First-principles data

DFT-r2SCAN predicts that HfCo6As4 in P-6m2 has a N(E) within ~0.4 eV of E_F of 0.722 states/eV per atom.

DFT (LDA) predicts that the (100) surface of CaAlSi in I41md (4.2 Å film) (remark: doubtful: it includes the strain energy of another functional's geometry) has a surface formation energy of 1.02 J m-2.

SevenNet-l3i5 (machine-learned potential) predicts that YFeGe in I4/mmm (remark: without LO-TO splitting) has a highest phonon wavenumber at q = 0 (without LO–TO splitting) of 280 cm^-1.

DFT-HSE06 predicts that As replacing Sn in A15 Ta3Sn (1/8 substitution) has a substitution energy of -0.63 eV.

DFT-PBEsol predicts that a neutral Mo vacancy (site 2 of 3) in Nb6Mo5Al in C2/m (24-atom cell) has a N(E) within ~0.4 eV of E_F of 0.741 states/eV per atom.

PET-OMat-S (machine-learned potential) gives Ni substituting for Ag in L12 Pt3Ag in Pm-3m (1 in 8) a substitution energy of -0.26 eV.

r²SCAN+rVV10 predicts that Mn2AlSi in I4/mmm has a calculated energy band gap of 0.00 eV.

DFT-r2SCAN predicts that Au3Sn2Bi (010) in P21/m (t_film = 8.4 Å) has a N(E) within ~0.2 eV of E_F of 0.397 states/eV per atom.

SCAN gives Rb2PdCl3I in Amm2 a calculated maximum bandgap in the neighbourhood of the Fermi energy of 2.030 eV and a calculated HOMO-LUMO gap of 1.374 eV.

DFT-PBEsol gives K2CdGeSe4 (001) in I-42m (t_film = 6.8 Å) a CBM depth below vacuum of 5.48 eV.

DFT-PBEsol gives SrRuOsO6 in P312 (remark: doubtful) a cell length a of 5.261 Å, a cell parameter along the c axis of 5.118 Å, a D_calc of 6.428 g/cm³, an average nearest-neighbor distance ⟨d_NN⟩ of 1.989 Å and a shortest nearest-neighbor distance of 1.918 Å.

PET-OMAD-S+D3(BJ) (machine-learned potential) predicts that CsCl-type CsAu in Pm-3m has a cell volume per atom of 32.5 A^3/atom. Experimentally, it has a volume of 38.71 Å³/atom (diffraction).

DFT-r2SCAN predicts that Cu2ZnSiSSe3 (010) in Cm (t_film = 15.4 Å) has a calculated minimum direct band gap of 1.393 eV.

DFT-HSE06 gives a neutral In-on-Ga antisite in InGaAl2P4 in Pmm2 (64-atom supercell, referenced to the pure elements) (remark: doubtful: it includes the strain energy of another functional's geometry) a formation enthalpy of 0.46 eV.

HSE03 gives HfRhPdSn (110) in F-43m (t_film = 6.9 Å) a calculated energy band gap of 0.00 eV.

rev-vdW-DF2 gives Li2RuBr6 in R-3 a cell length a of 6.514 Å, a cell parameter along the c axis of 17.85 Å, a D_calc of 4.514 g/cm³, an average nearest-neighbor distance ⟨d_NN⟩ of 2.540 Å and an average distance between Li and its 6 nearest neighbours of 2.675 Å.

PET-MAD-S 1.6 (machine-learned potential) predicts that K4MgCdSn2 in P-6m2 has a compression modulus of 14 GPa.

DFT-PBEsol gives Ti2TaGe (110) in P4/mmm (t_film = 11.7 Å) a vacuum work function of 4.57 eV.

DFT-PBEsol gives BaAg2HfSe4 (001) in I222 (t_film = 12.8 Å) a VBM depth below vacuum of 5.03 eV.

DFT-r2SCAN gives BaInTaO5 in C2/c a conduction-band effective mass of 0.46 m₀.

DFT-r2SCAN gives Hf replacing Ti in TiTa2Sb in P42/mmc (1/8 substitution) a cell length a of 5.302 Å, a cell parameter along the c axis of 5.200 Å, a mean dopant-site bond length (CN = 2) of 2.667 Å and a ΔV/V (per-atom volumes) of 0.698 %.

DFT-HSE06 gives Hg substituting for In in Ag2BiInS4 in Pmn21 (1 in 4) (remark: doubtful: a hybrid seldom loses a moment, so this one has probably kept a false state from its start) a calculated maximum bandgap in the neighbourhood of the Fermi energy of 1.855 eV, a calculated HOMO-LUMO gap of 0.000 eV, a net μ_spin per cell of 0.000 μ_B and a largest atomic spin magnetic moment of 0.000 μ_B.

PET-MAD-S 1.6 (machine-learned potential) gives a neutral Ba-site vacancy in BaPdSb2 in P21/m (32-atom supercell, referenced to the pure elements) a formation enthalpy of 3.81 eV.

r²SCAN+D3(BJ)-ATM gives a neutral Al-site vacancy in Ca4Cu3Al in Pmm2 (32-atom simulation cell) a N(E) within ~0.4 eV of E_F of 0.626 states/eV per atom.